First-principles data

Formula & Space group & System & Theory & Remark & V/N [Å3/atom] & experimental value \\
\hline
TaWV2C4 & P2/m & - & HISS+SOC & - & 9.6 & - \\
10H-silicon carbide & P3m1 & uniaxially strained by +0.5% along [0001] & Tersoff (force field) & - & 10.4 & unstrained SiC (P3m1): volume = 10.34 Å³/atom (diffraction) \\
CaAl$_2$P$_2$ & R$\bar{3}$m & - & rSCAN & - & 21.3 & - \\
NbMoSi & P-62m & - & r²SCAN & - & 15.4 & - \\
L12 FePt3 & Pm-3m & -1.6% biaxial strain in the (001) plane & GGA-PBEsol & not the ground state & 14.2 & unstrained FePt3 (Pm-3m): volume = 14.42 Å³/atom (diffraction) \\
Pt$_5$Se$_6$Te$_4$ & P3m1 & at a pressure of 1.5 GPa & BEEF-vdW & - & 22.9 & - \\
BaAg2Sn2 & I4/mmm & -1.5% biaxial strain in the (100) plane & GGA-PBEsol & - & 25.5 & unstrained BaAg2Sn2 (I4/mmm): volume = 26.26 Å³/atom (diffraction) \\
AgCuCdSiSe$_4$ & I$\bar{4}$ & - & AM05 & - & 23.6 & - \\
Pd$_2$PtAl$_3$ & P4/mmm & - & optB88-vdW & - & 14.6 & - \\
Mg$_2$CuGaSe$_4$ & I$\bar{4}$2m & uniaxially strained by +2.4% along [110] & r²SCAN & - & 24.2 & - \\
Ru$_3$Rh & Pmm2 & - & DFT-LDA & - & 13.1 & - \\
W$_2$GeSi & Fm$\bar{3}$m & - & r²SCAN & - & 14.6 & - \\
InLuZn & P-62m & - & rMS-RPBEl & - & 21.2 & - \\
VNiSb & F-43m & at 2.5 GPa & HSE & - & 16.9 & - \\
Ga2STe2 & Cc & - & r²SCAN & - & 29.3 & - \\
Au7Ge & Fm-3m & - & GGA-PBEsol & - & 17.1 & - \\